[HSE06@PBE] In2GeHfO7 in Cm, -3% biaxial strain in the (001) plane: theoretical smallest valence-to-conduction band gap at the same k-point = 4.255 eV
[HSE06] trigonal ordered Mg0.25Cd0.25Zn0.5S in No. 156: theoretical smallest valence-to-conduction band gap at the same k-point = 2.652 eV
[AM05] rhombohedral Li2HfMoO6 in No. 146: theoretical smallest valence-to-conduction band gap at the same k-point = 3.241 eV
[HSE06] TaVO5 in P2/m: theoretical smallest valence-to-conduction band gap at the same k-point = 2.662 eV
[PBEsol] tetragonal BaSc2HfO6 in No. 123: theoretical smallest valence-to-conduction band gap at the same k-point = 1.550 eV
[B3LYP] orthorhombic Ti2N2O in No. 36: theoretical smallest valence-to-conduction band gap at the same k-point = 3.575 eV
[HSE06@PBE] tetragonal GeHf5N8 in No. 82: theoretical smallest valence-to-conduction band gap at the same k-point = 3.149 eV
[HSE06@PBE] In5AlP6 in Cm, -1% uniaxial strain along [001]: theoretical smallest valence-to-conduction band gap at the same k-point = 1.697 eV
[rSCAN] orthorhombic YSc4InN6 in No. 38: theoretical smallest valence-to-conduction band gap at the same k-point = 1.435 eV
[PBEsol] monoclinic GeSi2 in No. 12, (001)-plane biaxial strain: -1.5%: theoretical smallest valence-to-conduction band gap at the same k-point = 0.964 eV
[PBE0@PBE] trigonal ordered In0.5Ga0.5N in No. 156, -3% axial strain along [11-20] at fixed cross-section: theoretical smallest valence-to-conduction band gap at the same k-point = 1.976 eV; vs experimental value: In0.5Ga0.5N (alloy, wurtzite, P63mc): band gap 1.75 eV (film, 295 K, optical absorption)
[PBEsol] monoclinic SrC2N2Se2 in No. 15, uniaxial strain ε = -3.6% along [001]: theoretical smallest valence-to-conduction band gap at the same k-point = 3.098 eV
[HSE06] trigonal ordered Ge0.75Si0.25 in No. 156: theoretical smallest valence-to-conduction band gap at the same k-point = 0.745 eV
[r2SCAN+rVV10] rhombohedral ordered Hg0.2Cd0.8S in No. 160: theoretical smallest valence-to-conduction band gap at the same k-point = 0.963 eV
[PBE0@PBE] hexagonal ordered In0.5Ga0.5S in No. 187, (0001)-plane biaxial strain: +1.5%: theoretical smallest valence-to-conduction band gap at the same k-point = 2.215 eV
[LDA] tetragonal MgLaYO4 in No. 107, at 2 GPa: theoretical smallest valence-to-conduction band gap at the same k-point = 2.715 eV
[HSE06@PBE] zinc-blende potassium chloride: theoretical smallest valence-to-conduction band gap at the same k-point = 6.032 eV; vs experimental value: KCl (Fm-3m): band gap 8.7 eV (single crystal, direct)
[PW91] monoclinic HfO2 in P21/c: theoretical smallest valence-to-conduction band gap at the same k-point = 4.185 eV; vs experimental value: smallest direct gap 5.61 eV (monoclinic, powder, 300 K, diffuse reflectance)
[LDA] 2H-CuGaO2 in P63/mmc: theoretical smallest valence-to-conduction band gap at the same k-point = 1.885 eV; vs experimental value: CuGaO2 (Pna21): band gap 1.47 eV (powder, diffuse reflectance absorption edge)
[LDA] SnGe3SSe3 in Pm, +3% uniaxial strain along [001], other dimensions held: theoretical smallest valence-to-conduction band gap at the same k-point = 0.768 eV
[WC] rhombohedral ordered In0.5Ga0.5P0.5As0.5 in No. 160, (0001)-plane biaxial strain: -1.5% (remark: doubtful: the gap is so narrow that the bands may be crossed or inverted): theoretical smallest valence-to-conduction band gap at the same k-point = 0.119 eV
[HSE06] delafossite CuInO2 in R-3m: theoretical smallest valence-to-conduction band gap at the same k-point = 2.416 eV
[GW (G0W0 from PBEsol)] tetragonal ordered Zr0.5Ti0.5O2 in No. 119, uniaxial strain ε = +1% along [110]: theoretical smallest valence-to-conduction band gap at the same k-point = 4.176 eV; vs experimental value: unstrained Zr0.5Ti0.5O2 (alloy, Pbcn): band gap 3.65 eV (diffuse reflectance at room temperature)
[r2SCAN] NaLi2F3 in Immm, at 4.5 GPa: theoretical smallest valence-to-conduction band gap at the same k-point = 8.975 eV
[HSE06] rhombohedral Zn7S4Se3 in No. 160, (0001)-plane biaxial strain: +1.6%: theoretical smallest valence-to-conduction band gap at the same k-point = 2.572 eV
[PBE+rVV10L] Pb3GeSSe2Te, free-standing 2D crystal: theoretical smallest valence-to-conduction band gap at the same k-point = 1.122 eV
[GW (G0W0 from PBE)] K3Cl2Br in P-3m1, +2% biaxial strain in the (0001) plane: theoretical smallest valence-to-conduction band gap at the same k-point = 7.290 eV
[PBE] PbGe2SiSe5 in Cm (remark: doubtful: the gap is so narrow that the bands may be crossed or inverted): theoretical smallest valence-to-conduction band gap at the same k-point = 0.657 eV
[HSE06@PBE] CdZnSe2 in P3m1, +1.5% shear strain between [1-100] and [0001]: theoretical smallest valence-to-conduction band gap at the same k-point = 1.611 eV; vs experimental value: unstrained CdZnSe2 (alloy, F-43m): band gap 2.1 eV (experimental value quoted from Adachi's 2009 compilation)
[HSE06@PBE] rhombohedral ordered Ge0.5Si2.5N4 in No. 166, at 9 GPa: theoretical smallest valence-to-conduction band gap at the same k-point = 3.854 eV
[r2SCAN0] AlSbFe2O6 in R3 (remark: doubtful: the step to a band edge, which was taken from another method's bands, may not hold here): theoretical smallest valence-to-conduction band gap at the same k-point = 2.352 eV
[GW (G0W0 from PBEsol)] trigonal ordered Hg0.25Mg0.75S in No. 156: theoretical smallest valence-to-conduction band gap at the same k-point = 2.042 eV